{"formula": "AlB2-type magnesium diboride", "sg": "P6/mmm, No. 191", "case": "-1.5% uniaxial strain along [11-20]", "observed": "unstrained MgB2 (P6/mmm): volume 9.68 Å³/atom (diffraction)", "xc": "mBEEF", "average volume per atom [Å³/atom]": 9.3}